Computed values

Q: What does SG4 give for Cu₄LaBa [P6/mmm]?
A: The formation energy from the elements is -0.05 eV atom⁻¹.

Task: estimate the DFT-LDA result for Li₂O (dilithium oxide) [P4₂/mnm].
Answer: formation energy from the elements -2.03 eV atom⁻¹
When Li2O (Fm-3m) is measured, the formation enthalpy is -598 kJ/mol (298 K, Kubaschewski thermochemical tables).

Q: What does DFT (r2SCAN) give for TaWMo2C4 [Pmm2]?
A: The formation energy from the elements is -0.25 eV atom⁻¹.

Task: estimate the PET-OMat-S (machine-learned potential) result for Ni₄PdCr [F4̄3m] (remark: not the ground state).
Answer: formation energy from the elements 0.08 eV atom⁻¹

Q: What does r²SCAN+SOC give for In₃Pd₂Rh [P4/mmm]?
A: The formation energy from the elements is -0.54 eV atom⁻¹.

Q: What does vdW-DF3-opt2 give for ordered HfTaSe₀.₇₅S₀.₂₅ [I4mm]?
A: The formation energy from the elements is -0.85 eV atom⁻¹.

Q: What does DFT (PBEsol) give for SnKH [P2₁/m]?
A: The formation energy from the elements is -0.22 eV atom⁻¹.

Q: What does MACE-MPA-0 (machine-learned potential) give for In₂Zn₂LaBa [P3̄m1]?
A: The formation energy from the elements is -0.44 eV atom⁻¹.

Task: estimate the DFT-LDA result for ZnTiSc₂C [P4/mmm] (remark: doubtful: it includes the strain energy of another functional's geometry).
Answer: formation energy from the elements -0.45 eV atom⁻¹

Q: What does AM05 give for Li2YInSeS3 [Pm]?
A: The formation energy from the elements is -1.29 eV atom⁻¹.

Q: What does hybrid DFT (HSE06) give for In₄GeSb₂Te [I4̄2m] (remark: doubtful: it includes the strain energy of another functional's geometry)?
A: The formation energy from the elements is -0.22 eV atom⁻¹.

Task: estimate the DFT (r2SCAN) result for ordered LiMg₀.₅Zn₀.₅H₃ [R3].
Answer: formation energy from the elements -0.21 eV atom⁻¹